Task: estimate the PET-MAD-S 1.6 (machine-learned potential) result for RbLi2F3 (space group I4/mmm) (remark: without LO-TO splitting).
Answer: highest phonon wavenumber at q = 0 (without LO–TO splitting) 465 cm^-1

Q: What does SevenNet-l3i5 (machine-learned potential) give for Tl2FBr (space group R-3m)?
A: The cell volume per atom is 29.4 Å³ per atom.

Task: estimate the DFT-LDA result for FeCoSn4 (space group I422).
Answer: total magnetic moment per atom 0.13 Bohr magnetons per atom

Q: What does DFT (PBEsol) give for FePtSi2 (space group P4/mmm)?
A: The bulk modulus B0 is 209 GPa.

Q: What does EV93 give for Cs2Al2P2S (space group C2/m)?
A: The hole effective mass mh* harmonically averaged over directions is 0.750 m_0.

Q: What does LDA+SOC give for PbCl4 (space group C2/c) (under 3 GPa)?
A: The cell volume per atom is 23.3 Å³ per atom.
As measured, PbCl4 (C2/c) at ambient pressure has a volume of 30.40 Å³/atom (150 K, diffraction).

Task: estimate the HISS result for In4AlN3Sb2 (space group Imm2).
Answer: theoretical Eg 0.00 eV

Q: What does SCAN give for Au4CuSi (space group Cmmm) (remark: doubtful: it includes the strain energy of another functional's geometry)?
A: The formation energy is -0.02 eV per atom.

Q: What does DFT (PBEsol) give for LiFeZr2O6 (space group R3) (remark: doubtful)?
A: The hole effective mass mh* harmonically averaged over directions is 3.333 m_0.

Task: estimate the MACE-MPA-0+D3(BJ) (machine-learned potential) result for H2InI5 (space group P1).
Answer: bulk modulus B0 6 GPa

Q: What does PET-OMat-S (machine-learned potential) give for CdZn3Se2Te2 (space group R3m) (+1.5% uniaxial strain along [11-20]) (remark: without LO-TO splitting)?
A: The highest phonon wavenumber at q = 0 (without LO–TO splitting) is 210 cm^-1.

Q: What does DFT (PBEsol) give for RbCdCl3 (space group P63/mmc)?
A: The lowest q = 0 optical phonon frequency ν_opt (minus sign if imaginary) is -27.12 cm^-1.

Q: What does CHGNet 0.3.0 (machine-learned potential) give for D1a WNi4 (+2% axial strain in the [100] direction)?
A: The E(ε) − E(0) is 1.597 meV/atom and the uniaxial stress (tension positive) is 2.407 GPa.

Q: What does DFT (PBEsol) give for ZnZrO3 (space group Pnma)?
A: The hole effective mass mh* harmonically averaged over directions is 0.975 m_0, the modulus of rigidity (Hill average) is 79.50 GPa, the Hill Young's modulus EH is 208.5 GPa, the isotropic Poisson ratio (VRH) is 0.311 and the longitudinal sound speed in the polycrystalline material is 6.959 km s⁻¹.

Q: What does r2SCAN meta-GGA give for NiB (space group I41/amd)?
A: The electron-phonon resistivity at 300 K is 32.5 uOhm cm.
Experimentally, NiB (Cmcm) has a resistivity of 50 μΩ cm (295 K).

Q: What does MACE-MPA-0 (machine-learned potential) give for NbVRe2 (space group Fm-3m)?
A: The modulus of rigidity (Hill average) is 129.6 GPa, the Hill Young's modulus EH is 342.8 GPa, the C11 is 562.3 GPa, the C12 is 200.6 GPa, the C44 is 103.5 GPa and the isotropic Poisson ratio (VRH) is 0.322.